DFT results

[hybrid DFT (HSE06)] Gd₂Pt₅Si₂ (P4/mmm) (remark: without LO-TO splitting): highest optical phonon frequency at Γ = 412 cm^-1
[PET-OMat-S (machine-learned potential)] Mn3N2 (I4/mmm), +1% biaxial strain in the (001) plane (remark: not the ground state): V/N = 9.8 Å3/atom
[rMS-RPBEl] HfPdMnGa (F4̄3m): DOS within ~0.2 eV of EF = 0.152 states/eV per atom, Fermi-surface average of vF = 2.739 10⁵ m/s
[HSE12s] cubic perovskite SrFeO3 (Pm-3m), spins up-up-down: maximum local spin moment = 3.811 Bohr magnetons [lab value: SrFeO3 (cubic perovskite, Pm-3m): ordered moment 2.7 μB (for Fe, 77 K, stoichiometric, helical order)]
[CAM-B3LYP] magnesium orthogermanate (Mg₂GeO₄) (C2/m), keeping the Mg₂SnO₄ lattice (remark: doubtful: a control may not isolate what it is meant to, or may not be quite as described): calculated band gap = 7.56 eV [lab value: Mg2GeO4 (spinel, Fd-3m): optical gap 5.1 eV (film, spectroscopic ellipsometry)]
[DFT-PBEsol] Ca₃In₂As₄ (C2/m): V/N = 24.7 Å3/atom
[DFT-PBEsol] MnFe₂Pt₂Pd₅ (P4mm), -1.6% (001) biaxial strain (remark: doubtful): E_strained − E_unstrained = 6.011 meV/atom
[AM05] ScSbSTe2 (Imm2) (remark: doubtful: it includes the strain energy of another functional's geometry): formation energy per atom = -0.67 eV per atom
[DFT (r2SCAN)] Gd₃Si₇ (Cmmm): V/N = 19.3 Å3/atom
[r²SCAN+rVV10] VSn₂PtS₈ (P2/m), uniaxial strain ∥ [100]: -3.6%, transverse dimensions constant: net magnetic moment μ = 0.08 μB per atom
[SevenNet-l3i5+D3(BJ) (machine-learned potential)] C18H15IF3NO (P1): lowest zone-center optical phonon frequency (negative if imaginary) = 32.97 cm^-1
[SevenNet-l3i5 (machine-learned potential)] SnSb3 (R-3m), +1% uniaxial strain along [11-20]: V/N = 31.8 Å3/atom
[rVV10] C₂₂H₁₈O₂ (P1̄), at 3 GPa: length of lattice vector a = 7.833 Å, unit cell dimension b = 9.064 Å, unit-cell edge length c = 9.788 Å, ρ = 1.583 g/cc, mean nearest-neighbour distance = 1.145 Å, minimum first-shell coordination distance d_min of C = 1.082 Å [lab value: C22H18O2 (P-1): a = 8.128, b = 9.465, c = 10.758 Å (single crystal, 100 K, single-crystal X-ray diffraction, on the paper's own axes)]
[HSE06+D3(BJ)] In₂SnSi₃O₁₁ (P1): calculated band gap = 3.98 eV
[DFT-PBEsol] Ta₂Nb₂VC₅ (R3m): formation energy per atom = -0.61 eV per atom
[DD-RSH-CAM] CsScS₂ (P6₃/mmc): calculated band gap = 3.30 eV